Within DFT (r2SCAN), tantalum monophosphide (I4$_{1}$md) (-1.6% [110] uniaxial strain) is found to have an average volume per atom of 15.6 Å3/atom. Within DFT (r2SCAN), AgIn$_{2}$PSe$_{2}$ (I-4m2) (+0.5% biaxial strain parallel to (001)) is found to have a strain-induced change in total energy of 0.249 meV atom⁻¹ and a mean in-plane stress σ$_{∥}$ (positive = tensile) of 0.290 GPa. OY$_{4}$ (Pm-3m) was studied in r2SCAN+D3(BJ), where its DOS near E$_{F}$ (about ±0.4 eV) equals 1.137 states/eV per atom. AlB2-type zirconium boride (P6/mmm) (shear strain of +2.25% between the [11-20] and [1-100] directions) was studied in hybrid DFT (HSE06), where its theoretical band gap equals 0.00 eV. Within PET-MAD-S 1.6+D3(BJ) (machine-learned potential), ordered ZnSe$_{0.5}$Te$_{0.5}$ (P3m1) is found to have an average volume per atom of 25.1 Å3/atom. Within OFR2, Al$_{3}$LaSi (I4mm) is found to have an average volume per atom of 19.9 Å3/atom. ZnAl4Sb4S (R3m) was studied in WC, where its formation energy from the elements equals -0.26 eV/atom. Al$_{4}$Ni$_{3}$Rh (Im-3m) was studied in PET-OMat-S (machine-learned potential), where its formation energy from the elements equals -0.73 eV/atom. When unstrained GaAs (F-43m) is measured, the volume is 22.59 Å³/atom (diffraction). wurtzite gallium monoarsenide (P6$_{3}$mc) (-0.5% biaxial strain parallel to (11-20)) was studied in DFT (PBEsol), where its average volume per atom equals 22.5 Å3/atom. Within DFT (PBEsol), gallium(II) oxide (Immm) is found to have a relative permittivity ε$_{r}$ (electronic contribution, averaged over directions) of 4.957 and an orientationally averaged refractive index in the long-wavelength limit of 2.227. Within PET-OMAD-S+D3(BJ) (machine-learned potential), ordered W$_{0.5}$Mo$_{0.5}$S$_{2}$ (P-6m2) (-3% [11-20] uniaxial strain) (remark: without LO-TO splitting) is found to have a highest optical phonon frequency at Γ of 478 cm-1. Au2CoSnS4 (I-42m) was studied in DFT (PBEsol) (remark: without LO-TO splitting), where its highest optical phonon frequency at Γ equals 370 cm-1.